PtZnSb2 (P-3m1) by PBE → average volume per atom 22.6 Å³/atom
AgCrSeTe (R3m), (0001) plane strained biaxially by +1.5% by PBEsol → average volume per atom 22.8 Å³/atom
delta-tungsten carbide by PBEsol → average volume per atom 10.3 Å³/atom [measured: volume 10.32 Å³/atom (diffraction)]
Mn2Ni4HgGe (R-3m) by SevenNet-l3i5 (machine-learned potential) → average volume per atom 13.0 Å³/atom
Mg3SbBi (P3m1), +1.6% biaxial strain in the (0001) plane by r²SCAN → average volume per atom 27.7 Å³/atom
InAlBN3 (P3m1) by r²SCAN → average volume per atom 10.5 Å³/atom
Se2S (C2), (001) plane strained biaxially by -3% by LDA → average volume per atom 21.0 Å³/atom
Ba3SrMo4O16 (P1), +0.75% biaxial strain in the (010) plane by PBEsol → average volume per atom 16.0 Å³/atom
Cu (Fm-3m) by CHGNet 0.3.0 (machine-learned potential) → average volume per atom 11.8 Å³/atom [measured: volume 11.81 Å³/atom (diffraction)]
LiInSeTe (I2_12_12_1), (001) plane strained biaxially by +0.75% by MACE-MPA-0 (machine-learned potential) → average volume per atom 30.3 Å³/atom
TaGe (F-43m) by PBEsol → average volume per atom 24.1 Å³/atom
ordered Sn0.5Ge0.5Si2N4 (Pm) by GFN1-xTB (tight binding) → average volume per atom 11.7 Å³/atom
rutile (titanium dioxide), (001) plane strained biaxially by -0.5% by LDA → average volume per atom 10.1 Å³/atom [measured: unstrained TiO2 (P42/mnm): volume 10.41 Å³/atom (diffraction)]
AuCu2Sn (Amm2) by PBE → average volume per atom 16.6 Å³/atom
CaAgAs (P-62m) by r²SCAN → average volume per atom 21.5 Å³/atom [measured: volume 21.32 Å³/atom (diffraction)]
GeGaInSe4 (I-4m2) by PBE → average volume per atom 24.7 Å³/atom